Simulation summary

## HfN (P-62m, No. 189)
SevenNet-0 (machine-learned potential) results
volume: 12.8 Å³/atom
measured: HfN (Fm-3m): volume 11.53 Å³/atom (diffraction)